With r²SCAN, we obtain for CuZn2GaTe4 (space group I-42m) (on the lattice of CuCd2GaTe4) a mean distance to the nearest neighbour of 2.702 Å and a mean distance from the Zn site to its 4 nearest neighbours of 2.744 Å. Calculations on BeHgSe$_{3}$Zn (space group Imm2) with AFQMC yield a cohesive energy of 2.867 eV/atom. Calculations on Bi$_{3}$Rb$_{3}$SSe$_{3}$Te$_{2}$ (space group Cm) with HSE yield a lowest optical phonon at the zone centre (negative if imaginary) of 28.79 cm⁻¹. Calculations on Au3Cu (space group P4/mmm) with HSE yield a density of states within about 0.2 eV of the Fermi level of 0.203 states/eV per atom. Calculations on InSe$_{3}$Y (space group R3c) with r2SCAN+D3(BJ) (remark: doubtful: it includes the strain energy of another functional's geometry) yield a formation energy of -1.39 eV/atom. With r2SCAN+rVV10, we obtain for BeO (space group P42/mnm) (-1% biaxial strain in the (110) plane) a volume of 7.0 Å³/atom. Experimentally, unstrained BeO (P42/mnm) has a volume of 6.97 Å³/atom (diffraction). Calculations on CoGaRuTi (space group F$\bar{4}$3m) (2 GPa) with r²SCAN yield a lattice constant a of 5.903 Å, a density of 8.962 g/cm³, a mean distance to the nearest neighbour of 2.556 Å, a shortest distance from Ga to its first shell of neighbours of 2.556 Å, a longest distance from Ga to its first shell of neighbours of 2.556 Å and a change in volume of -0.885 %. With GGA-PBEsol, we obtain for CNZr$_{3}$ (space group R$\bar{3}$) a density of states within about 0.2 eV of the Fermi level of 0.732 states/eV per atom, a shear modulus (Hill average) of 98.54 GPa, a Young's modulus (Hill average) of 253.5 GPa, an elastic constant C11 of 324.2 GPa, an elastic constant C12 of 150.4 GPa and an elastic constant C13 of 120.7 GPa.